SiCCl3F3 (C2/m): theory against experiment

Volume: calculated: PET-MAD-S 1.6+D3(BJ) (machine-learned potential) 20.46 Å³/atom; r²SCAN+D3(BJ) 20.69 Å³/atom; DFT (LDA) 18.43 Å³/atom; rVV10 20.16 Å³/atom; SevenNet-l3i5+D3(BJ) (machine-learned potential) 21.5 Å³/atom; r²SCAN+D3(BJ)-ATM 20.87 Å³/atom; BEEF-vdW 22.06 Å³/atom; r²SCAN+rVV10 20.1 Å³/atom; HSE06+D3 21.98 Å³/atom; r²SCAN+D4 20.76 Å³/atom; optB88-vdW 19.27 Å³/atom; r²SCAN+rVV10+SOC 20.09 Å³/atom | lab: 21.24 Å³/atom (diffraction)